At the PET-OMat-S (machine-learned potential) level, NbRu2Mo [P4mm] shows an elastic tensor component C44 of 64.56 GPa and a VRH Poisson's ratio of 0.382. When unstrained ZrSiO4 (I41/amd) is measured, the volume is 10.95 Å³/atom (diffraction). At the DFT-LDA level, zirconium silicate [F-43m] (-1% isotropic strain within the (110) plane) shows a volume per atom of 22.7 A^3/atom. At the DFT (PBE) level, ZnAl6SiN8 [Pm] (-1.5% biaxial strain in the (010) plane) shows a maximum first-shell Zn–neighbour separation r_max of 2.077 Å and a lattice strain perpendicular to the (010) planes of 1.034 %. At the r2SCAN+rVV10 level, ZrPtSe4 [P2/m] (remark: without LO-TO splitting) shows a highest phonon wavenumber at q = 0 (without LO–TO splitting) of 242 cm-1.